compound, symmetry, functional, formation energy from the elements [eV/atom], expt.
rock-salt praseodymium mononitride, No. 225, DFT (r2SCAN), -1.50, "formation enthalpy -321.3 kJ/mol (powder, 298 K, oxide melt solution calorimetry)"
GeHgK2Te4, No. 121, hybrid DFT (HSE06), -0.62, -
Ba3GaO7Sb, No. 107, hybrid DFT (HSE06), -2.30, -
Ba4Ir2O9, No. 164, DFT (r2SCAN), -2.08, -